| compound | space group | case | measured | theory | remark | result |
|---|---|---|---|---|---|---|
| ZrTa2Mg | P4mm | using the MgHf2Zr cell parameters | - | LDA | - | density of states within about 0.2 eV of the Fermi energy 1.410 states/eV per atom; average Fermi velocity 2.061 10⁵ m/s |
| Ga2Mn2YC | P4/mmm | under uniaxial strain of -3% in the [100] direction | - | r2SCAN | without LO-TO splitting | highest optical phonon frequency at Γ 614 cm^-1 |
| Al3PtLu2 | R-3m | - | - | PBEsol | - | min. optical phonon freq. at Γ (imag. as negative) 82.14 cm^-1; phonon resistivity ρ_ph perpendicular to c at room temperature 26.62 μΩ-cm; c-axis resistivity due to electron-phonon scattering at room temperature 19.50 μΩ-cm; total EPC strength λ 0.416; electron mean free path at room temperature 5.700 nm |
| MgKPCl6 | P312 | - | - | LDA | - | average electronic part of the relative permittivity 3.300; mean long-wavelength refractive index 1.817; Δn (n_e − n_o) -0.185 |
| WO3 | Pm-3m | +1.2% biaxial strain in the (111) plane | - | SevenNet-l3i5 (machine-learned potential) | without LO-TO splitting | highest optical phonon frequency at Γ 583 cm^-1 |
| ScCaB4 | P6/mmm | - | - | PBEsol | - | K_0 159 GPa |
| IrPd5Mo2 | Amm2 | under +3.38% shear between [100] and [001] | - | r2SCAN | - | density of states within about 0.2 eV of the Fermi energy 0.725 states/eV per atom; strain energy 3.906 meV/atom; shear stress τ 2.526 GPa |
| marcasite-type nickel diselenide | Pnnm | - | NiSe2 (Pa-3): formation enthalpy -109 kJ/mol (give or take 0.044, at 298 K) | OFR2 | - | E_form -0.30 eV atom⁻¹ |
| ZrSc2Mg | P4mm | - | - | sX-LDA | - | computed bandgap energy 0.00 eV |
| Ag2PdF3Br | Amm2 | - | - | PBEsol | - | E_form -0.80 eV atom⁻¹ |
| cubic perovskite strontium metasilicate | - | P = 10 GPa | SrSiO3 (monoclinic) at ambient pressure: refractive index 1.599 (at 589 nm, smaller of two listed indices) | PBEsol | - | min. optical phonon freq. at Γ (imag. as negative) 264.3 cm^-1; average electronic part of the relative permittivity 3.936; mean long-wavelength refractive index 1.984; Δn (n_e − n_o) 0.000 |
| RbAuO2 | C2/m | - | - | PBEsol+D3(BJ) | - | hole effective mass (harmonic mean over directions) 1.426 m_0 |
| D03 Mg3Y | Fm-3m | - | - | PET-OMAD-S (machine-learned potential) | - | cell volume per atom 23.8 A^3/atom |
| PbHfGe2O8 | Pmmm | - | - | LDA | - | computed bandgap energy 0.45 eV |
| L12 Ni3Pt | Pm-3m | - | - | HSE06 | - | cell volume per atom 12.7 A^3/atom |
| PbCu2BeTe4 | I-4 | - | - | PET-OMat-S (machine-learned potential) | - | elastic constant C44 22.01 GPa; ν_H 0.338; polycrystalline P-wave velocity 3.332 km/s; polycrystalline shear wave velocity 1.648 km/s; Debye temperature Θ_D from the average sound velocity 180.7 K |
| SnGa2ZnN4 | I-4 | - | - | mBJ | - | hole effective mass (harmonic mean over directions) 0.439 m_0 |
| AgMo3 | Cmmm | - | - | SCAN | - | E_form 0.26 eV atom⁻¹ |
| AlAg2Ca3 | Cmmm | - | - | PBEsol | - | computed bandgap energy 0.00 eV |
| Au2RbCsO4 | Amm2 | - | - | AM05 | - | cell volume per atom 24.0 A^3/atom |
| MoTaNb2 | Cmm2 | - | - | HISS | - | density of states within about 0.2 eV of the Fermi energy 0.820 states/eV per atom; average Fermi velocity 5.508 10⁵ m/s |
| Al2In2N3P | Cm | under uniaxial strain of +1% in the [001] direction | - | PBEsol | without LO-TO splitting | highest optical phonon frequency at Γ 668 cm^-1 |
| Nb2TaC2 | Immm | - | - | PET-MAD-S 1.6 (machine-learned potential) | without LO-TO splitting | highest optical phonon frequency at Γ 646 cm^-1 |
| CuPt-ordered AlGaAs2 | - | (0001)-plane biaxial strain: +0.75% | - | evGW0@r2SCAN | - | computed smallest valence-to-conduction band gap at the same k-point 1.821 eV |